DFT results

Q: What does r2SCAN+rVV10, from the Fermi surface give for Sr4LaTi5O15 (C2/m)?
A: The average plasma frequency is 2.24 eV.

Q: What does HSE06 hybrid DFT give for calcite-type scandium orthoborate (R-3c)?
A: The a-axis lattice thermal conductivity at 300 K (BTE, HSE06) is 18.77 W m⁻¹ K⁻¹, the bb component of the lattice thermal conductivity tensor at 300 K (BTE with HSE06 force constants) is 18.77 W m⁻¹ K⁻¹, the κ_L,c (300 K, BTE, HSE06) is 17.74 W m⁻¹ K⁻¹, the phonon mean free path at 50% cumulative lattice thermal conductivity at 300 K (BTE, HSE06) is 32.0 nm, the κ_L,avg (300 K, isotopically pure, BTE, HSE06) is 18.63 W m⁻¹ K⁻¹ and the τ_4ph⁻¹/τ_tot⁻¹ for heat-carrying phonons at T = 300 K (HSE06, Boltzmann equation) is 4.8 %.
Experiment gives it a thermal conductivity of 23 W/(m K) (along c, 300 K, absolute steady-state longitudinal heat flow).

Task: estimate the r2SCAN+U result for monoclinic copper nickel vanadium oxide (CuNiV4O12) (C2).
Answer: lowest optical phonon frequency ω_opt(Γ) 80 cm^-1

Task: estimate the r2SCAN meta-GGA result for orthorhombic calcium vanadium oxide (CaV4O6) (Cmcm).
Answer: modulus of rigidity 82 GPa and Young's modulus 213 GPa

Task: estimate the r2SCAN meta-GGA result for Co2P (Pnma).
Answer: total magnetic moment per atom 0.0 Bohr magnetons per atom

Task: estimate the r2SCAN meta-GGA result for cubic Mn-Co compound Mn7Co (Im-3m).
Answer: mass per unit volume 6.61 g cm⁻³, decomposition energy (negative if stable) 66 meV atom⁻¹, cohesive energy (E_coh) 3.44 eV/atom and N(E_F) 0.85 per eV per atom

Task: estimate the r2SCAN+rVV10 with independent particles and HSE06's gap result for monoclinic Ag2ZnSiS4 (Pc) (gap: HSE06, wavelength: 589, thickness: 500).
Answer: polarization-dependent absorption edge shift 0.11 eV, abs. coeff. (589 nm) 0.00 per μm, photovoltaic efficiency limit for an absorber thickness of 500 nm 2.7 %, independent-particle electronic dielectric constant 5.66 and Abbe number 16.3

Q: What does r2SCAN meta-GGA give for rhombohedral zirconium niobium nitride (ZrNb2N2) (R-3m)?
A: The square root of the Fermi-surface average of v_F² is 5.75 10⁵ m/s, the plasma frequency along the a axis is 5.39 eV, the ħω_p,b is 5.39 eV and the plasma frequency ω_p along c is 5.16 eV.